{"formula": "VO₂", "sg": "I4/mmm", "xc": "r2SCAN+U", "cell volume per atom [A^3/atom]": 18.6, "experiment": "VO2 (P21/c): volume 9.79 Å³/atom (diffraction)"}
{"formula": "Li₈V₉O₁₂(AsO₄)₇", "sg": "Pm", "xc": "r2SCAN+U", "cell volume per atom [A^3/atom]": 12.1}
{"formula": "HgAl2CrF8", "sg": "Cmmm", "xc": "r2SCAN+U", "D_calc [g/cm³]": 4.23, "formation energy ΔEcp relative to the most competing phases [meV atom⁻¹]": 65}
{"formula": "TbPdTl", "sg": "P-62m", "xc": "PBE", "remark": "4f moments left out", "magnetic moment per atom [Bohr magnetons per atom]": 0.00}
{"formula": "AgMnF₆", "sg": "P-1", "xc": "r2SCAN+U", "cell volume per atom [A^3/atom]": 12.7}
{"formula": "NaMn(SO₄)F", "sg": "C2/c", "xc": "r²SCAN", "theoretical Eg (direct) [eV]": 3.72}
{"formula": "HfCuAl", "sg": "Cmcm", "xc": "r²SCAN", "magnetic moment per atom [Bohr magnetons per atom]": 0.30}
{"formula": "Ba₈Au₃", "sg": "R-3m", "xc": "r²SCAN", "D_calc [g/cm³]": 4.74, "cohesive energy of the solid [eV per atom]": 2.87}